First-principles data

GGA-PBE run on Sn4As3 in R-3m, no. 166, (10-11) surface, 7.2 Å thin film finished: surface energy γ = 0.44 J/m^2
r²SCAN run on RuPt in P-6m2, no. 187 finished: atomic volume = 14.5 A^3/atom
GGA-PBEsol run on RbFe2Bi2 in I4/mmm, no. 139, (101) surface, 7.0 Å thin film finished: magnetic moment = 0.97 μB/atom
PBE0 run on InAlO3 in R32, Sn substituting for In, 25% Sn (remark: doubtful: the moment doesn't fit the electron count, so bands are partly filled on this k-mesh) finished: calculated largest energy gap near the Fermi level = 2.817 eV, calculated energy gap between occupied and unoccupied states = 0.000 eV, total magnetic moment per cell = 0.778 μ_B, largest on-site spin moment = 0.295 μ_B
GGA-PBE run on L21 MnNi2Ge, (110) surface, 6.2 Å thin film finished: average nearest-neighbour interatomic distance = 2.461 Å, film thickness measured between the outermost atomic centers = 4.358 Å, shortest interatomic contact = 2.401 Å
LDA run on Ga4As3P in P-43m, no. 215 finished: calculated bandgap energy = 0.73 eV; vs lab value: Ga4As3P (alloy, F-43m): band gap 1.72 eV (film, photoluminescence)
PET-OMat-S (machine-learned potential) run on HfZrWMo3 in R3m, no. 160, Mo-site Re (Re_{Mo}), sublattice concentration 1/12 finished: energy of substitution = -0.53 eV
r2SCAN+rVV10 run on ZnInAlO4 in Imma, no. 74, In-site Cd (Cd_{In}), sublattice concentration 1/4 (remark: doubtful: it includes the strain energy of another functional's geometry) finished: energy of substitution = 3.18 eV
r²SCAN run on Sr2CuO3 in Immm, no. 71, (001) surface, 12.7 Å thin film finished: WF = 2.19 eV
GGA-PBEsol run on GaAl3O6 in R-3, no. 148, (11-20) surface, 9.8 Å thin film finished: ionization potential (IP) = 7.65 eV
r2SCAN+D3(BJ) run on RbTlTe in Pnma, (010) surface, 5.1 Å film finished: calculated bandgap energy = 1.79 eV
LDA run on GaSe in P-6m2, sheet, 2 layers finished: ionization potential (IP) = 5.67 eV; vs lab value: GaSe (P-6m2): ionisation energy 5.4 eV (ultraviolet photoemission in ultrahigh vacuum)
r²SCAN run on Al2PAs in Cm, (010) surface, 6.0 Å film finished: CBM depth below vacuum = 5.07 eV
GGA-PBEsol run on ScInN2 in P4/mmm, no. 123, neutral Sc vacancy (V_{Sc}), 32-site supercell (remark: doubtful: the moment doesn't fit the electron count, so bands are partly filled on this k-mesh) finished: total magnetic moment per cell = 2.198 μ_B, largest on-site spin moment = 0.277 μ_B
GGA-PBE run on MgCd2S3 in Imm2, no. 44, (010) surface, 18.4 Å thin film (remark: doubtful: it includes the strain energy of another functional's geometry) finished: surface energy γ = 0.40 J/m^2
GGA-PBE run on tetragonal CsO2 in I4/mmm, no. 139 finished: DOS within ~0.2 eV of EF = 2.255 states/eV per atom, average Fermi velocity = 0.842 10⁵ m/s